DFT results

Task: estimate the optB86b-vdW result for EuIr2Si2 (I4/mmm).
Answer: longitudinal elastic wave velocity 4.94 km/s, speed of sound (shear) 2.94 km/s and ΘD 375 K
When it is measured, the Debye temperature is 270 K (single crystal, calorimetric, low-temperature specific heat).

Q: What does DFT-PBE give for Y2Fe14B (P42/mnm)?
A: The unit-cell parameter a is 8.713 Å and the cell parameter along the c axis is 11.912 Å.
As measured, Y2Fe14B (P42/mnm) has a = 8.76, c = 12.03 Å.

Q: What does r²SCAN+rVV10 give for CoPS3 (C2/m)?
A: The computed smallest direct band-gap energy Eg,dir is 0.88 eV.

Q: What does MACE-MPA-0 (a learned potential that was trained on PBE), at its own relaxed structure and not DFT's give for AuCu3-type YPd3?
A: The formation energy from the elements is -0.85 eV atom⁻¹.
Measurements on it find a formation enthalpy of -316 kJ/mol (give or take 0.067, by direct synthesis calorimetry).

Task: estimate the DFT-r2SCAN result for rock-salt YS (Fm-3m).
Answer: C44 26.4 GPa and C66 26.4 GPa
Measurements on it find a C44 of 30 GPa.

Q: What does r²SCAN+D3 give for KNbO3 (Pm-3m)?
A: The unit-cell parameter a is 3.986 Å.
Experiment gives it a = 4.007 Å (cubic perovskite).

Task: estimate the vdW-DF-cx result for CoPdO2 delafossite.
Answer: isotropic shear modulus 89.3 GPa, polycrystalline elastic modulus E 237 GPa, Poisson's ratio (polycrystalline average) 0.325, C11 334 GPa, C12 134 GPa and C13 149 GPa

Task: estimate the PBEsol-1/2 result for In4(P2S6)3 (P21/c) (structure from r2SCAN with the rVV10 vdW correction).
Answer: computed smallest direct band-gap energy Eg,dir 2.52 eV

Q: What does DFT-r2SCAN give for LuCo3 (R-3m)?
A: The formation energy from the elements is -0.15 eV atom⁻¹.

Q: What does OFR2 give for TlBiS2 (R-3m)?
A: The cell volume per atom is 26.5 Å³ per atom.
Measurements on TlBiS2 (R-3m) find a volume of 26.59 Å³/atom (295 K, diffraction).

Q: What does r²SCANh give for rutile MgF2 (P42/mnm) (on the r2SCAN structure)?
A: The computed electronic band gap is 9.16 eV.
In experiments on it, the optical gap is 11.8 eV (single crystal).

Task: estimate the DFT (LDA) result for CsBi3Se5 (Pnma).
Answer: unit-cell parameter a 22.061 Å, b-axis length 4.096 Å and cell parameter along the c axis 12.244 Å
In the lab, it shows a = 22.74, b = 4.171, c = 12.472 Å (293 K, diffraction, on the paper's own axes).

Task: estimate the optB86b-vdW result for MnV2O4 (Fd-3m).
Answer: isotropic shear modulus 42.1 GPa, polycrystalline elastic modulus E 117 GPa, Poisson's ratio (polycrystalline average) 0.387, C11 226 GPa, C12 147 GPa and C13 147 GPa

Q: What does vdW-DF3-opt2 give for orthorhombic K2SO4?
A: The cell volume per atom is 15.1 Å³ per atom.
As measured, it has a volume of 15.50 Å³/atom (diffraction).

Q: What does rev-vdW-DF2 give for CaC2 (I4/mmm)?
A: The computed electronic band gap is 1.25 eV.

Task: estimate the DFT-PBEsol result for WOCl4 (I4).
Answer: formation energy from the elements -1.26 eV atom⁻¹
Experimentally, it has a formation enthalpy of -1.159 eV/atom (tetragonal, 298 K).

Q: What does r²SCANh give for pyrite FeS2 (Pa-3)?
A: The cell volume per atom is 13.2 Å³ per atom.
In the lab, it shows a volume of 13.24 Å³/atom (diffraction).

Task: estimate the r²SCAN0 result for yellow-phase CsPbI3.
Answer: computed electronic band gap 4.12 eV

Q: What does MACE-MPA-0 (a learned potential that was trained on PBE), at its own relaxed structure and not DFT's give for B2 TlBr?
A: The formation energy from the elements is -0.85 eV atom⁻¹.
Measurements on it find a formation enthalpy of -41.2 kcal/mol (298 K).

Task: estimate the CAM-B3LYP result for NaYTe4O10 (P42/nbc) (r2SCAN-optimized structure).
Answer: computed electronic band gap 7.50 eV

Task: estimate the vdW-DF2 result for Zr2Co (I4/mcm).
Answer: cell volume per atom 19.6 Å³ per atom
In experiments on it, the volume is 18.62 Å³/atom (diffraction).

Task: estimate the OFR2 result for V2GeC (P63/mmc) (remark: without LO-TO splitting).
Answer: top zone-centre optical mode 666 cm-1

Task: estimate the DFT-PBEsol result for rock-salt UO.
Answer: net magnetization 0.91 μB per atom

Task: estimate the rev-vdW-DF2 result for rock-salt TiC.
Answer: incompressibility 259 GPa
In experiments on TiC (Fm-3m), the bulk modulus is 242 GPa (NaCl structure, from elastic constants).

Task: estimate the revPBE result for delta-Y2S3.
Answer: unit-cell parameter a 10.275 Å, b-axis length 4.071 Å, cell parameter along the c axis 17.810 Å and β angle 98.60 °

Q: What does BEEF-vdW give for chalcocyanite (CuSO4) (remark: in its own antiferromagnetic order)?
A: The net magnetization is 0.00 μB per atom.

Task: estimate the DFT-r2SCAN result for Cs2AgVS4 (Fddd).
Answer: atomisation energy per atom 3.75 eV atom⁻¹

Task: estimate the revPBE+D3 result for AlTi4N3 (P63/mmc) (remark: without LO-TO splitting).
Answer: top zone-centre optical mode 642 cm-1
Measurements on it find a highest zone-centre phonon of 596 cm⁻¹ (highest Raman-active mode, E1g, Raman spectroscopy).

Task: estimate the DFT-HSE06 result for α-MgH2 (P42/mnm).
Answer: computed electronic band gap 4.83 eV

Q: What does HSE06+D3 give for Sr(OH)2 (Pnma)?
A: The formation energy from the elements is -1.97 eV atom⁻¹.
In the lab, it shows a formation enthalpy of -959 kJ/mol, or -1.99 eV/atom (298 K).

Q: What does DFT-r2SCAN give for NaSmP2S6 (P21/c) (remark: 4f levels left out)?
A: The computed electronic band gap is 3.15 eV.

Q: What does B3LYP give for K4Nb2S11 (Pca21) (structure from r2SCAN with the rVV10 vdW correction)?
A: The computed electronic band gap is 2.69 eV.